First-principles data

At the PET-OMAD-S (machine-learned potential) level, InFeNP (Pmm2) shows a V/N of 15.1 Å³/atom.

At the SevenNet-0 (machine-learned potential) level, HfSiO$_4$ (C2) shows a V/N of 23.4 Å³/atom. Measurements on HfSiO4 (I41/amd) find a volume of 10.73 Å³/atom (diffraction).

According to MACE-MPA-0 (machine-learned potential), LaYAl$_2$O$_6$ (P4/mmm) (+3% equibiaxial strain in (001)) has a V/N of 11.1 Å³/atom.

At the CHGNet 0.3.0 (machine-learned potential) level, HfTiTaN3 (P-3m1) shows a V/N of 10.7 Å³/atom.